Computed values

compound & symmetry & system & expt. & theory & remark & result \\
\hline
Ti₆In₂O & P3̄m1, #164 & - & - & N12 & - & volume 16 Å³/atom \\
hexagonal yttrium disilicide & - & uniaxial strain ε = -0.8% along [0001] & - & r2SCAN meta-GGA & - & mean transverse strain 0.158 % \\
Hf₅TiS₆ & P6̄2m, #189 & - & - & r2SCAN meta-GGA & - & lowest optical phonon at the zone centre (negative if imaginary) 128.4 cm⁻¹ \\
Be₃Cd₂Zn₂S₇ & R3m, #160 & - & - & DFT (PBEsol) & - & lowest optical phonon at the zone centre (negative if imaginary) 33.26 cm⁻¹; mean electronic relative permittivity 5.931; mean lattice thermal conductivity at 300 K 9.351 W/(m K); lattice thermal conductivity across the c axis at 300 K 10.99 W/(m K); lattice thermal conductivity along the c axis at 300 K 6.073 W/(m K); mean lattice thermal conductivity at 300 K with a single isotope of each element 9.757 W/(m K) \\
Mg2CdHg4S7 & R3m & - & - & r2SCAN meta-GGA & - & lowest optical phonon at the zone centre (negative if imaginary) 16.82 cm⁻¹ \\
TlZnInI₂Br₄ & C2, #5 & - & - & DFT (PBEsol) & - & transverse speed of sound in a polycrystal 1.104 km/s; elastic Debye temperature 113.8 K \\
Ca₂Cu₃ & P3̄m1, #164 & - & - & DFT (PBEsol) & - & volume 23 Å³/atom \\
Ag₂GeTe₂Se & Cmc2₁, #36 & - & - & r2SCAN+rVV10 & - & formation energy -0.1 eV/atom \\
V₄Mo₂N₃ & C2, #5 & - & - & DFT (PBEsol) & - & bulk modulus 300 GPa \\
K₂ThBr₆ & P3̄1m, #162 & - & - & HSE06+D3(BJ) & without LO-TO splitting & highest zone-center phonon frequency 181 cm-1 \\
Mg₅SeS₂Te₂ & Imm2, #44 & - & - & DFT (PBEsol) & - & volume 27 Å³/atom \\
CrCuTe₄ & P2/m, #10 & -3% (100) biaxial strain & - & MACE-MPA-0 (machine-learned potential) & - & energy relative to the unstrained cell 9.162 meV/atom; mean in-plane stress, positive in tension -1.812 GPa \\
MgAl2Te4 & I422 & - & - & PET-OMAD-S (machine-learned potential) & without LO-TO splitting & highest zone-center phonon frequency 333 cm-1 \\
Sc₃Au₂Sn₃ & P6̄2m, #189 & - & - & r2SCAN meta-GGA & - & formation energy -0.7 eV/atom \\
RbMgAuSe₂ & Cmme, #67 & - & - & r2SCAN meta-GGA & - & density 5.402 g/cm³; mean distance to the nearest neighbour 2.694 Å; lattice constant a 6.531 Å; lattice constant b 14.35 Å; lattice constant c 6.097 Å; mean distance from the Se site to its 3 nearest neighbours 2.555 Å \\
Sc4O2SbTe & P-6m2 & - & - & vdW-DF2 & - & volume 18 Å³/atom \\
A-type lanthana & - & +1.6% (101̄0) biaxial strain & unstrained La2O3 (P-3m1): band gap 5.4 eV (single crystal, optical absorption edge) & DD-r2SCANH & - & computed band gap 6.0 eV \\
barium triselenide & Cmcm, #63 & - & BaSe3 (P-421m): volume 28.15 Å³/atom (diffraction) & optB86b-vdW & - & volume 32 Å³/atom \\
CrPt5 & P4/mmm & - & - & HSE06 hybrid DFT & - & volume 15 Å³/atom \\
germanium & P4₃2₁2, #96 & - & Ge (diamond cubic, Fd-3m): highest zone-centre phonon 300.5 cm⁻¹ (300 K, micro-Raman spectroscopy) & DFT (PBEsol) & without LO-TO splitting & highest zone-center phonon frequency 283 cm-1 \\
TiGeO4 & I-4m2 & -1.2% biaxial strain in the (001) plane & - & DFT (PBEsol) & - & strain normal to the (001) plane 1.441 % \\
Rh₂In₂Sn & P3̄m1, #164 & - & - & mBEEF & - & density of states within about 0.2 eV of the Fermi level 0.414 states/eV per atom \\
TiAu₂ & I4/mmm, #139 & +2.4% (100) biaxial strain & - & PBEsol+SOC & - & computed band gap 0.0 eV \\
Sn₃NO₄F₃ & R3, #146 & under an applied pressure of 10 GPa & - & HISS & without LO-TO splitting & highest zone-center phonon frequency 1521 cm-1 \\
Mn2RuC6N6 & P-31m & - & - & r2SCANh & not the ground state & largest spin moment on one atom 4.547 μB \\
Al₂SeSI₂ & P1̄, #2 & - & - & BEEF-vdW & - & computed band gap 2.0 eV \\
PbSnSeS & Pmm2, #25 & +1% (100) biaxial strain & - & SevenNet-l3i5 (machine-learned potential) & - & energy relative to the unstrained cell 1.231 meV/atom; mean in-plane stress, positive in tension 0.695 GPa \\
SnSc₄Te₇ & P3̄m1, #164 & - & - & rVV10 & - & computed smallest direct gap 0.726 eV \\
Bi2STeCl2 & P3m1 & -1% uniaxial strain along [0001] & - & r2SCAN+D3(BJ)-ATM & - & volume 31 Å³/atom \\
InGaAl₂P₄ & P4̄2m, #111 & uniaxial strain ε = +2.4% along [001] & - & DD-r2SCANH & - & computed band gap 2.3 eV \\
Mg₃Cu₃S₄Te₂ & P3m1, #156 & - & - & HSE06 hybrid DFT & - & volume 23 Å³/atom \\
SiGe₇ & P4̄m2, #115 & under an applied pressure of 2 GPa & - & PET-MAD-S 1.6 (machine-learned potential) & - & volume 22 Å³/atom \\